| formula | symmetry | system | functional | remark | result | expt. |
|---|---|---|---|---|---|---|
| Rb2LiBiCl6 | #123 | - | DFT-LDA | - | volume 28.3 Å³/atom | - |
| PbSi3C2Ge2 | #156 | - | r²SCAN | - | density of states within about 0.2 eV of the Fermi level 0.149 states/eV per atom | - |
| Hf2TiS6 | #12 | - | DFT-LDA | - | volume 19.3 Å³/atom | - |
| Li4ScNbN4 | P2/m | -3% uniaxial strain along [100], other dimensions held | GGA-PBEsol | - | electron effective mass 0.61 m_e | - |
| MoCr2Si6 | C222 | - | GGA-PBEsol | - | volume 12.3 Å³/atom | - |
| Hf2ZrS6 | - | two-dimensional structure, biaxial in-plane strain ε = -1% | rev-vdW-DF2 | - | ionization potential 6.48 eV | - |
| TmAu2In | #225 | in the TmCu2In lattice | GGA-PBEsol | - | density of states within about 0.2 eV of the Fermi level 2.497 states/eV per atom; mean Fermi velocity 1.461 10⁵ m/s; spin polarisation near the Fermi level -82.91 %; largest spin moment on one atom 1.373 μB | - |
| MoSeTe | #186 | -1.6% (0001) biaxial strain | PBE+D3(BJ) | - | energy relative to the unstrained cell 7.093 meV/atom; mean in-plane stress, positive in tension -3.190 GPa | - |
| Ti2PdNiSi4 | #6 | P = 3 GPa | r²SCAN | - | density of states within about 0.2 eV of the Fermi level 0.379 states/eV per atom | - |
| NbF5 | I4/m | on the lattice of BiF5 | PBE+D3(BJ) | - | lowest optical phonon at the zone centre (negative if imaginary) -257.0 cm⁻¹; mean electronic relative permittivity 2.320; long-wavelength refractive index (mean over directions) 1.523; birefringence (extraordinary less ordinary index) 0.035 | - |
| KCdI3 | Pm-3m | - | r²SCAN | - | volume 41.9 Å³/atom | - |
| In2AlGaO6 | #8 | - | GGA-PBEsol | - | shortest distance from Ga to its first shell of neighbours 1.830 Å; longest distance from Ga to its first shell of neighbours 1.921 Å | - |
| GaAl2P3 | #156 | - | GGA-PBE | - | elastic constant C33 163.2 GPa; elastic constant C44 42.74 GPa | - |
| rock-salt GaP | #225 | - | r²SCAN | - | volume 16.7 Å³/atom | GaP (F-43m): volume 20.24 Å³/atom (diffraction) |
| ZrTiSe4 | #119 | - | r²SCAN | - | density of states within about 0.2 eV of the Fermi level 0.146 states/eV per atom | - |
| HgSnF6 | #123 | - | DFT-LDA | - | formation energy -1.96 eV/atom | - |
| HfSiO4 | #113 | P = 2.5 GPa | r²SCAN | - | lattice constant a 4.469 Å; lattice constant c 5.946 Å; density 7.569 g/cm³; mean distance to the nearest neighbour 1.826 Å; shortest distance from O to its first shell of neighbours 1.774 Å; longest distance from O to its first shell of neighbours 2.039 Å | HfSiO4 (zircon type (hafnon), I41/amd) at ambient pressure: density 6.97 g/cm³ (synthetic) |
| ZrN | #194 | - | GGA-PBE | - | density of states within about 0.2 eV of the Fermi level 0.368 states/eV per atom | - |
| CoAl3 | #123 | +2.4% (001) biaxial strain, out-of-plane dimension fixed | MEAM (force field) | without LO-TO splitting | highest zone-center phonon 318 cm-1 | - |
| WMoSe4 | - | two-dimensional structure, uniaxially strained by +2.25% along a shortest lattice vector | GGA-PBE | - | ionization potential 5.25 eV | - |
| Sc3B5N8 | P3m1 | - | PBE+D3(BJ) | - | volume 10.0 Å³/atom | - |
| La2YCu3O6 | #12 | - | GGA-PBEsol | - | density 5.389 g/cm³; mean distance to the nearest neighbour 1.940 Å; lattice constant a 6.435 Å; lattice constant b 11.15 Å; lattice constant c 6.009 Å; β of the conventional cell 110.9 ° | - |
| MoSTe | #160 | +2.4% (0001) biaxial strain | SevenNet-0+D3(BJ) (machine-learned potential) | - | volume 21.2 Å³/atom | - |
| rock-salt HfN | - | - | optB88-vdW | - | bulk modulus 276 GPa | bulk modulus 260 GPa |
| CuNi | #187 | - | r²SCAN | - | mean Fermi velocity 3.714 10⁵ m/s | - |
| CrFeAl2Ge2 | #115 | +2% (100) biaxial strain | GGA-PBEsol | - | lattice constant c 5.862 Å; density 5.722 g/cm³; mean distance to the nearest neighbour 2.510 Å; shortest distance from Al to its first shell of neighbours 2.558 Å; longest distance from Al to its first shell of neighbours 2.761 Å; strain normal to the (100) plane -1.571 % | - |
| AgCuCoIn | #216 | P = 10 GPa | GGA-PBEsol | - | density of states within about 0.2 eV of the Fermi level 0.597 states/eV per atom; mean Fermi velocity 4.776 10⁵ m/s; spin polarisation near the Fermi level -11.52 %; largest spin moment on one atom 0.460 μB | - |
| kappa-phase Hf9Mo4Fe | - | - | GGA-PBE | - | lattice constant a 8.671 Å; lattice constant c 8.418 Å | - |
| KNaH2Te2 | #6 | +3.6% strain applied along the [010] axis | WC | - | electron effective mass 0.30 m_e | - |
| BaSrTi2O6 | Amm2 | -2.4% biaxial strain in the (001) plane | SevenNet-l3i5+D3(BJ) (machine-learned potential) | - | volume 12.2 Å³/atom | - |
| Hf2Au3Ga3 | Amm2 | - | GGA-PBEsol | - | density of states within about 0.2 eV of the Fermi level 0.507 states/eV per atom | - |
| Si2GeO6 | #5 | +3% (001) biaxial strain | GGA-PBE | - | electron effective mass 0.55 m_e | - |